Simulation summary

* Ba4IrSe6 (space group R-3c): r2SCAN meta-GGA density 6.017 g/cm³, mean distance to the nearest neighbour 2.824 Å, lattice constant a 12.28 Å, lattice constant c 15.41 Å, mean distance from the Se site to its first shell of neighbours 2.582 Å
* Zn4SnSiO8 (space group P3m1, no. 156): SevenNet-l3i5+D3(BJ) (machine-learned potential) (remark: without LO-TO splitting) highest zone-center phonon frequency 847 cm⁻¹
* W2Co2Ni3 (space group Cmmm, no. 65), ↑↑ spin arrangement: DFT (PBEsol) volume 12.0 Å³ per atom
* Y4CuZn (space group P4/mmm, no. 123): vdW-DF-C09 density of states within about 0.2 eV of the Fermi level 1.345 states/eV per atom
* Fe7Sn (space group I4/mmm, no. 139), under uniaxial strain of -1% in the [001] direction: DFT (PBEsol) net magnetic moment 1.96 μB per atom
* Sr2NiSeO6 (space group I4/m, no. 87), at the lattice parameters of Sr2NiTeO6: r²SCAN+rVV10 calculated band gap 1.01 eV
* urea phase IV (CH4N2O), under 1 GPa pressure: HSE06+D3(BJ) mean electron effective mass 1.01 electron masses
* LaRu2AsP (space group I4mm): r2SCAN meta-GGA volume 18.4 Å³ per atom
* face-centered cubic Rn: r²SCAN+D3(BJ) Poisson's ratio (Hill average) 0.250
* Ta3W3Mo2 (space group Immm, no. 71): r²SCAN+D3(BJ)-ATM+SOC (remark: doubtful: it includes the strain energy of another functional's geometry) formation energy -0.12 eV per atom
* IrCu4Al2 (space group R-3m, no. 166): DFT (PBEsol) density 9.230 g/cm³, mean distance to the nearest neighbour 2.531 Å, lattice constant a 2.723 Å, lattice constant c 42.06 Å, mean distance from the Ir site to its 12 nearest neighbours 2.661 Å
* Pd3Se4 (space group C2/m, no. 12): r2SCAN meta-GGA density of states within about 0.2 eV of the Fermi level 0.446 states/eV per atom
* Sr3MnN3 (space group P63/m), +1% biaxial strain in the (0001) plane: PET-OMat-S (machine-learned potential) volume 19.8 Å³ per atom
* FeSbO4 (space group I41md, no. 109), under biaxial strain of +2.4% in the (001) plane, other dimensions fixed: HSE06 hybrid DFT net magnetic moment 0.00 μB per atom
* CaYCo2Ga (space group Imm2, no. 44): HSE06 hybrid DFT formation energy 0.08 eV per atom
* B2 NiMn: SCAN+rVV10 volume 12.2 Å³ per atom [experimental value: volume = 13.23 Å³/atom (diffraction)]
* NbNiPd (space group Pmmn, no. 59): r2SCAN meta-GGA density of states within about 0.4 eV of the Fermi level 0.663 states/eV per atom
* Rb2Pt3S4 (space group Fmmm, no. 69), -2% biaxial strain parallel to (001): DFT (PBEsol) lowest optical phonon at the zone centre (negative if imaginary) 55.70 cm⁻¹, mean electronic relative permittivity 6.441, long-wavelength refractive index (mean over directions) 2.538
* Al2PAs (space group Pmn21), +2.4% uniaxial strain along [010]: MACE-MPA-0 (machine-learned potential) volume 22.3 Å³ per atom
* anti-CdI2-type Ti2O (space group P-3m1): r2SCAN meta-GGA lattice constant a 2.957 Å, lattice constant c 4.820 Å, density 5.083 g/cm³, mean distance to the nearest neighbour 2.145 Å [experimental value: a = 2.959 Å (anti-CdI2 type, 298 K), density = 5 g/cm³ (hexagonal, X-ray density)]
* BaCu2Se2 (space group Pnma, no. 62), +2.4% biaxial strain parallel to (001): M06-HF calculated band gap 6.92 eV [experimental value: unstrained BaCu2Se2 (Pnma): band gap = 1.8 eV (powder, 295 K, diffuse reflectance)]
* PbHgS2 (space group C2/m, no. 12): HSE06 hybrid DFT (remark: doubtful) calculated band gap 0.34 eV
* Cd7BeS6Se2 (space group P3m1, no. 156), under biaxial strain of +2% in the (11-20) plane, other dimensions fixed: HSE06 hybrid DFT calculated smallest direct gap 1.491 eV, mean in-plane stress, positive in tension 2.506 GPa
* Sc3Co4Cu (space group R-3m): DFT (PBEsol) density of states within about 0.2 eV of the Fermi level 0.792 states/eV per atom
* Ir3Si2 (space group P-3m1, no. 164): LDA (VWN) density of states within about 0.2 eV of the Fermi level 0.208 states/eV per atom
* Co2Cu5Ni5 (space group C2/m, no. 12), +0.75% biaxial strain parallel to (001): DFT (PBEsol) net magnetic moment 0.46 μB per atom
* BAl3N2As2 (space group Cmm2, no. 35): TASK density of states within about 0.2 eV of the Fermi level 0.184 states/eV per atom
* Co2Pt2Ni3Al7 (space group P4/mmm, no. 123), -1% biaxial strain parallel to (001): DFT (PBEsol) strain normal to the (001) plane 1.639 %
* MgLaNi2Ga2 (space group P-3m1, no. 164), +1.6% biaxial strain parallel to (0001): HSE06 hybrid DFT calculated band gap 0.00 eV
* Cd5Hg2Te7 (space group R3m, no. 160): HSE06 hybrid DFT calculated smallest direct gap 0.815 eV
* Sr2Ag4Si3 (space group I-4m2, no. 119): LAK (remark: doubtful: it includes the strain energy of another functional's geometry) formation energy -0.13 eV per atom
* C3H6NSb (space group C2/c): MACE-MPA-0+D3(BJ) (machine-learned potential) volume 12.6 Å³ per atom [experimental value: volume = 12.48 Å³/atom (173 K, diffraction)]